First-principles data

GGA-PBEsol predicts that 2H-SiC (P63mc) (-1% biaxial strain in the (11-20) plane) has an average volume per atom of 10.2 Å3/atom. Experiment gives unstrained SiC (P63mc) a volume of 10.34 Å³/atom (diffraction).
WC predicts that Li4CoZnIn2 (R3m, No. 160) (-0.8% equibiaxial strain in (10-10)) has an average volume per atom of 15.2 Å3/atom.
SevenNet-0 (machine-learned potential) gives Nb6PtPd (P4/mmm, No. 123) an average volume per atom of 17.5 Å3/atom.
PET-OMat-S (machine-learned potential) predicts that 3R-copper indium oxide (-1% equibiaxial strain in (10-10)) has an average volume per atom of 14.1 Å3/atom. Measurements on unstrained CuInO2 (R-3m) find a volume of 13.60 Å³/atom (diffraction).